Calculated properties

orthorhombic Ag2CrSe2F in Pmmn, #59, spins alternating (010) planes by r2SCAN meta-GGA -> V/N 18.4 Å³ per atom
hexagonal Al2SeS in P-6m2, #187 by r2SCAN+D3(BJ) -> V/N 23.2 Å³ per atom
hexagonal Ca3As2 (calcium arsenide) in P6_3/mmc, #194 by DFT (PBEsol) -> V/N 32.1 Å³ per atom
monoclinic Zr6AlGa2N3 in C2/m, #12 by HSE06 hybrid DFT -> V/N 16.0 Å³ per atom
monoclinic Pb3S2Se in C2/c, #15 by DFT-LDA -> V/N 26.4 Å³ per atom
monoclinic Ge2TeS3 in C2, #5 by AM05 -> V/N 27.9 Å³ per atom
Pb2RuTaO6 in P4/mmm by r2SCAN meta-GGA -> V/N 13.0 Å³ per atom
orthorhombic Fe3CoPtNi7 in Pmmm, #47 by HSE12s (remark: doubtful: the cell isn't fully relaxed) -> V/N 12.9 Å³ per atom
tetragonal Y2NiZn in P4/mmm, #123 by AM05 -> V/N 20.2 Å³ per atom
monoclinic BePb2SnTe4 in P2/m, #10 by DFT (PBEsol) -> V/N 28.9 Å³ per atom
PbGe3Si14C2 in Pm, -2% biaxial strain in the (100) plane by N12 -> V/N 18.3 Å³ per atom
orthorhombic CoIn2 in Fddd, #70, at 7.5 GPa by r2SCAN meta-GGA -> V/N 16.9 Å³ per atom [experiment: CoIn2 (Fddd) at ambient pressure: volume 18.46 Å³/atom (diffraction)]
B2 NiMn in Pm-3m, #221, -2% uniaxial strain along [001] by MEAM (force field) -> V/N 11.7 Å³ per atom [experiment: unstrained NiMn (Pm-3m): volume 13.23 Å³/atom (diffraction)]
rhombohedral Ba2MgN6Si6O6 in R-3, #148 by HSE06 hybrid DFT -> V/N 14.0 Å³ per atom
tetragonal TaMnNiRh in I-4m2, #119, +0.75% uniaxial strain along [001] by PET-OMat-S (machine-learned potential) -> V/N 13.9 Å³ per atom
orthorhombic HfZrO2Se2 in Pmm2, #25, at 10 GPa by DFT (PBEsol) -> V/N 17.9 Å³ per atom